Computed values

Formula	Symmetry	Case	expt.	Method	Remark	Result
Ag2ZnSnS4	Pmn21	Br substituting for S (site 1 of 3), 1 in 16	-	LDA	doubtful	theoretical largest spacing between adjacent energy levels near the Fermi level 0.365 eV
ordered W₀.₅Mo₀.₅Se₂	C2/m	vanadium incorporated on the molybdenum sublattice, 1/4 substitution	W0.5Mo0.5Se2 (monolayer, P63/mmc): optical gap = 1.57 eV (monolayer, 300 K, photoluminescence)	HSE06	-	theoretical largest spacing between adjacent energy levels near the Fermi level 0.742 eV; theoretical gap between the highest occupied and lowest unoccupied levels 0.000 eV